Computed values

compound; symmetry; system; functional; remark; result; lab value
NpI3; -; sheet; EV93; -; "directional harmonic mean hole mass ⟨1/mh*⟩⁻¹ 0.590 m_0; largest on-site spin moment 3.978 Bohr magnetons"; -
trigonal Ru₃RhCo₆; P3m1, no. 156; -; MACE-MPA-0 (machine-learned potential); -; cell volume per atom 12.3 A^3/atom; -
CaMg2CrSe4; Fmmm; -; HSE06 hybrid DFT; not the ground state; theoretical energy band gap 1.57 eV; -
NaHgTe; C2/m; -; r2SCAN meta-GGA; -; conduction-band effective mass 0.30 m_0; -
Zn7CuO8; P4/mmm; -; MACE-MPA-0 (machine-learned potential); -; "elastic stiffness coefficient c44 80.92 GPa; Poisson's ratio from the Hill-averaged bulk and shear moduli 0.359; vL (polycrystal) 6.195 km s⁻¹; transverse elastic wave velocity in the polycrystal 2.907 km s⁻¹; Debye temperature derived from elastic moduli 450.3 K"; -
Ge₂Bi₂Se₅; -; sheet; revTPSS; -; electron affinity 4.88 eV; -
alpha-Sn; Fd-3m; -; DFT (PBEsol); -; "Poisson's ratio from the Hill-averaged bulk and shear moduli 0.279; estimated Vickers hardness (empirical correlation) 3.324 GPa; vL (polycrystal) 3.557 km s⁻¹; transverse elastic wave velocity in the polycrystal 1.968 km s⁻¹; Debye temperature derived from elastic moduli 200.2 K"; "Debye temperature = 210 K (gray, calorimetric, low-temperature limit); Sn (I41/amd): Poisson's ratio = 0.34 (polycrystal, rolled), Vickers hardness = 7 kgf/mm², or 0.069 GPa (microhardness), longitudinal speed of sound = 3.32 km/s (298 K), transverse speed of sound = 1.7 km/s (isotropic)"
trigonal HfMo₃Se₂Te₆; P3m1, no. 156; +1.2% uniaxial strain along [0001]; rev-vdW-DF2; -; cell volume per atom 25.5 A^3/atom; -
orthorhombic CaCoGe; Pnma, no. 62; at 6 GPa; DFT (PBEsol); -; "transverse elastic wave velocity in the polycrystal 3.061 km s⁻¹; Debye temperature derived from elastic moduli 404.2 K"; -
rhombohedral C₃H₁₂GaN; R3m, no. 160; at 4 GPa; PET-MAD-S 1.6+D3(BJ) (machine-learned potential); -; cell volume per atom 7.5 A^3/atom; C3H12GaN (R3m) at ambient pressure: volume = 9.78 Å³/atom (150 K, diffraction)
monoclinic Cd₃SbBr₃; Pm, no. 6; -; BLYP; -; "directional harmonic mean hole mass ⟨1/mh*⟩⁻¹ 0.152 m_0; modulus of rigidity (Hill average) 5.16 GPa; Hill-averaged Young's modulus 13.61 GPa; Poisson's ratio from the Hill-averaged bulk and shear moduli 0.318; vL (polycrystal) 2.214 km s⁻¹"; -
monoclinic RuO₄ (ruthenium tetraoxide); C2/c, no. 15; +2% biaxial strain in the (001) plane; PET-MAD-S 1.6+D3(BJ) (machine-learned potential); -; cell volume per atom 15.5 A^3/atom; -